Computed values

r2SCAN predicts that Pt3CuB in P-62m has an E<sub>form</sub> of -0.20 eV per atom.
r2SCAN predicts that K<sub>4</sub>Au<sub>2</sub>O in #189 has a density of 4.38 g/cc and an atomization energy per atom of 2.48 eV per atom.
r2SCAN predicts that SmTl<sub>3</sub> in #221 has an E<sub>form</sub> of -0.37 eV per atom. Experimentally, SmTl3 (Pm-3m) has a formation enthalpy of -37.91 kcal/mol, or -0.411 eV/atom (AuCu3 type, 298 K, DTA).
r2SCAN predicts that CaHfS<sub>2</sub> in #194 has a density of 6.02 g/cc, an energy relative to competing phases of 226 meV per atom, an atomization energy per atom of 5.44 eV per atom and a DOS at the Fermi level of 0.18 per eV per atom.
r²SCAN+U gives Lu<sub>2</sub>Mo<sub>2</sub>O<sub>7</sub> in #88 a largest local moment of 1.14 μ_B and a saturation magnetization of 0.35 T.
r²SCAN+U+rVV10 gives KFe<sub>2</sub>F<sub>6</sub> in #163 a net spin moment of 0.00 μ_B/atom.
r2SCAN predicts that LiAgIn<sub>2</sub>Te<sub>4</sub> in #112 has an average volume per atom of 33.7 Å³ per atom.
r²SCAN+rVV10 gives K<sub>2</sub>TiO<sub>3</sub> in #63 an average volume per atom of 15.6 Å³ per atom.
HSE06+D3 gives Ir<sub>3</sub>PSe<sub>4</sub> in #9 a net spin moment of 0.00 μ_B/atom.
r2SCAN predicts that NpO2 in Fm-3m has a density of 11.17 g/cc and an atomization energy per atom of 7.04 eV per atom. Measurements on NpO2 (Fm-3m) find a density of 11.1 g/cm³ (cubic, 298 K).
r²SCAN+U gives Mn<sub>3</sub>TeO<sub>6</sub> in #148 a largest local moment of 4.19 μ_B, a saturation magnetization of 0.00 T and a ferromagnetic stabilization energy relative to the lowest competing magnetic order of -15 meV per magnetic atom.
HSE06 predicts that Cs2ZrCl6 in Fm-3m has a calculated E<sub>g</sub> of 5.00 eV. In the lab, Cs2ZrCl6 (Fm-3m) shows an optical gap of 4.77 eV (nanostructure, UV-visible absorption onset).
G0W0@r²SCAN gives walstromite (BaCa<sub>2</sub>Si<sub>3</sub>O<sub>9</sub>) a calculated minimum direct gap minus fundamental gap from G0W0, excluding exciton binding of 0.00 eV.
PBE predicts that Na<sub>4</sub>BCO<sub>3</sub> in #162 has a density of 2.01 g/cc, an energy relative to competing phases of 242 meV per atom and an atomization energy per atom of 4.37 eV per atom.
r²SCAN+U+rVV10 gives ZnInI<sub>4</sub>Br in #146 an E<sub>form</sub> of -0.60 eV per atom.
r²SCAN+U predicts that MgMnSi<sub>2</sub>O<sub>6</sub> in #5 has an average volume per atom of 10.7 Å³ per atom.